With EAM (force field), we obtain for TiCuAl4 (space group P4/mmm) (remark: doubtful: it relaxed to a cell whose proportions differ from the given one's by over 8%; without LO-TO splitting) a top zone-centre optical mode of 281 1/cm.
Calculations on Ba$_{2}$TlSbO$_{6}$ (space group I4/m, No. 87) (P = 12 GPa) with DFT (LDA) yield an atomic volume of 13.4 Å³ per atom.
With HSE06+D3(BJ), we obtain for FeS (space group P4/nmm, No. 129) a density of states within about 0.4 eV of the Fermi energy of 0.290 states/eV per atom.
With PET-MAD-S 1.6 (machine-learned potential), we obtain for Ca$_{3}$Cd$_{2}$ (space group P$\bar{3}$m1, No. 164) a formation energy per atom of -0.25 eV per atom.
With DFT-PBEsol, we obtain for Ag$_{2}$InGaSe$_{4}$ (space group I$\bar{4}$, No. 82) (remark: doubtful: the gap is so narrow that the bands may be crossed or inverted) a calculated smallest valence-to-conduction band gap at the same k-point of 0.045 eV. In experiments on AgGa0.5In0.5Se2 (alloy, I-42d), the band gap is 1.4 eV (optical transmission edge).
With DFT-PBEsol, we obtain for CaPd$_{2}$AgZn$_{2}$ (space group P$\bar{3}$m1, No. 164) an atomic volume of 17.7 Å³ per atom.
With DFT (r2SCAN), we obtain for NaGaGeS$_{4}$ (space group I$\bar{4}$, No. 82) a formation energy per atom of -0.85 eV per atom.
With r2SCAN+SOC, we obtain for Sr$_{2}$TiRuO$_{6}$ (space group Fm$\bar{3}$m, No. 225) a net spin moment of 0.20 μ_B/atom.
Calculations on TaNb$_{3}$C$_{2}$P$_{2}$ (space group P3m1, No. 156) with DFT-PBEsol (remark: without LO-TO splitting) yield a top zone-centre optical mode of 637 1/cm.
With DFT (r2SCAN), we obtain for YScIn$_{2}$N$_{4}$ (space group P4mm, No. 99) (biaxial ε$_{∥}$ = +1%, (001) plane) (remark: without LO-TO splitting) a top zone-centre optical mode of 634 1/cm.
With SCAN0, we obtain for wurtzite InAs (space group P63mc) (-1.6% uniaxial strain along [0001]) an atomic volume of 27.4 Å³ per atom. When unstrained InAs (F-43m) is measured, the volume is 27.79 Å³/atom (diffraction).
Calculations on MgLu$_{2}$HfO$_{6}$ (space group R$\bar{3}$, No. 148) with TASK yield an electron effective mass of 0.72 m0.